First-principles data

1. SbS2 (C2/m), -0.5% biaxial strain in the (001) plane: optB86b-vdW calculated smallest direct gap 0.591 eV
2. In2GaN3 (P-3m1), -0.75% uniaxial strain along [0001]: GW (G0W0 from HSE06) calculated smallest direct gap 1.809 eV
3. ordered AlP0.25As0.5Sb0.25 (P-4m2): TPSS calculated smallest direct gap 1.124 eV
4. B4P2AsSb (Amm2), at 10 GPa: GFN1-xTB (tight binding) calculated smallest direct gap 1.040 eV
5. YInF6 (Fm-3m): r2SCAN meta-GGA calculated smallest direct gap 6.889 eV
6. ordered In0.5Al0.5N (P-4m2), at 6 GPa: DFT-LDA calculated smallest direct gap 1.359 eV [lab value: In0.5Al0.5N (alloy, wurtzite, P63mc): optical gap = 2.56 eV (film, sputtered on sapphire, degenerate n-type 10^20-10^21 cm-3, Burstein-Moss shifted)]
7. Ca2AuN (R-3m): HSE06 hybrid DFT calculated smallest direct gap 1.457 eV
8. Tl3TeCl (C2/m): HISS+SOC calculated smallest direct gap 1.127 eV
9. strontium tellurate (SrTeO4) (P2/c): r2SCAN meta-GGA calculated smallest direct gap 2.591 eV
10. ordered PbSe0.5Te0.5 (P4/nmm), +1.6% biaxial strain in the (001) plane: r2SCAN+rVV10 calculated smallest direct gap 0.723 eV [lab value: unstrained PbSe0.5Te0.5 (alloy, Fm-3m): band gap = 0.3 eV (300 K, optical gap)]
11. Au2CdSiSe2Te2 (C2): HSE06 hybrid DFT calculated smallest direct gap 1.374 eV
12. ordered Ba0.8Sr0.2Te (R-3m): sX-LDA calculated smallest direct gap 2.399 eV